{"compound": "MnCaO3", "space_group": "Pnma", "system": "(1 0 0) surface, film thickness 10.6 Å", "method": "GGA-PBEsol", "remark": "not the ground state", "electron affinity [eV]": 5.14}
{"compound": "SiO2", "system": "(0001) film, about 7 Å thick, with Se for the outermost O", "method": "PBE+D3(BJ)", "electron affinity [eV]": 4.03}
{"compound": "tetragonal InAgSe2", "system": "(1 1 0) surface, film thickness 10.9 Å", "method": "GGA-PBE", "electron affinity [eV]": 4.70}
{"compound": "WS2", "space_group": "P63/mmc", "system": "two-dimensional (2D) nanosheet, 3-layer stack", "method": "rev-vdW-DF2", "electron affinity [eV]": 4.20, "measured": "WS2 (R3m): electron affinity 3.62 eV (film, 1 layer, inverse photoemission with UPS)"}
{"compound": "WMoTe4", "space_group": "Cm", "system": "sheet, 1 layer", "method": "LDA", "electron affinity [eV]": 4.02}
{"compound": "Al3InAs4", "space_group": "Cm", "system": "(0 1 0) surface, film thickness 10.2 Å", "method": "LDA", "electron affinity [eV]": 4.52}
{"compound": "MoWS4", "system": "indium-on-molybdenum substitution (In_Mo) in a sheet, 25% In-doped, at an in-plane biaxial strain of +1%", "method": "rSCAN", "electron affinity [eV]": 5.57}
{"compound": "Bi4SSeTe4", "space_group": "C2/m", "system": "sheet, 1 layer", "method": "HSE06@PBE", "electron affinity [eV]": 4.25}
{"compound": "Al2GaP2As", "space_group": "Imm2", "system": "(0 1 0) surface, film thickness 17.8 Å", "method": "GGA-PBEsol", "electron affinity [eV]": 4.39}
{"compound": "AlGaNAs", "space_group": "R3m", "system": "(11-20) surface, film thickness 3.6 Å", "method": "GGA-PBE", "electron affinity [eV]": 3.56}
{"compound": "ZrO2", "space_group": "Pca21", "system": "(100) surface, 10.5 Å film", "method": "GGA-PBE", "electron affinity [eV]": 3.61, "measured": "ZrO2 (phase not stated): electron affinity 2.4 eV"}
{"compound": "chalcopyrite SnCdAs2", "space_group": "I-42d", "system": "(1 1 0) surface, film thickness 6.5 Å", "method": "GGA-PBEsol", "electron affinity [eV]": 4.73, "measured": "SnCdAs2 (I-42d): electron affinity 4.9 eV"}
{"compound": "InAlO3", "space_group": "R3c", "system": "(11-20) surface, 10.3 Å film", "method": "GGA-PBEsol", "electron affinity [eV]": 4.82}
{"compound": "ScSbSeTe2", "space_group": "R3m", "system": "two-dimensional (2D) nanosheet, 1 ML", "method": "LDA", "remark": "doubtful", "electron affinity [eV]": 3.72}
{"compound": "ZrS2", "system": "two-dimensional (2D) nanosheet", "method": "GGA-PBE", "electron affinity [eV]": 5.31}
{"compound": "Ga2Al3P4As", "space_group": "Cm", "system": "(010) surface, 7.8 Å film", "method": "revPBE", "electron affinity [eV]": 4.05}